1. AuNi3 in Pm-3m: MACE-MPA-0 (machine-learned potential) longitudinal speed of sound in a polycrystal 4.738 km/s, transverse speed of sound in a polycrystal 2.490 km/s, elastic Debye temperature 355.6 K
2. Fe2Pt3Ni3 in C2/m, -1% equibiaxial strain in (001): GGA-PBE lattice constant a 17.23 Å, lattice constant b 2.669 Å, lattice constant c 4.540 Å, density 13.95 g/cm³, mean distance to the nearest neighbour 2.565 Å, shortest distance from Pt to its first shell of neighbours 2.584 Å
3. MgZn2S3 in P3m1: GGA-PBEsol density 3.424 g/cm³, mean distance to the nearest neighbour 2.338 Å, lattice constant a 3.852 Å, lattice constant c 9.482 Å, mean distance from the S site to its 4 nearest neighbours 2.363 Å
4. ordered Sc0.5In0.5N in P4/mmm: MACE-MPA-0 (machine-learned potential) elastic constant C44 119.7 GPa, Poisson's ratio (Hill average) 0.237, longitudinal speed of sound in a polycrystal 7.251 km/s, transverse speed of sound in a polycrystal 4.258 km/s, elastic Debye temperature 609.5 K
5. rock-salt CsCl: PET-OMAD-S (machine-learned potential) volume 40.9 Å³ per atom [expt.: volume 43.24 Å³/atom (diffraction)]
6. ordered Ta0.5Nb0.5WS2Se2 in P-6m2: r2SCAN+rVV10 volume 20.1 Å³ per atom
7. CoF2 in P42/mnm: GGA-PBEsol density 4.696 g/cm³, mean distance to the nearest neighbour 1.993 Å, lattice constant a 4.652 Å, lattice constant c 3.167 Å, mean distance from the Co site to its 6 nearest neighbours 2.029 Å [expt.: density 4.46 g/cm³ (298 K), a = 4.7, c = 3.19 Å (rutile)]
8. ordered Ba0.5Sr0.5ZrO3 in Amm2: MACE-MPA-0 (machine-learned potential) energy of formation -3.37 eV per atom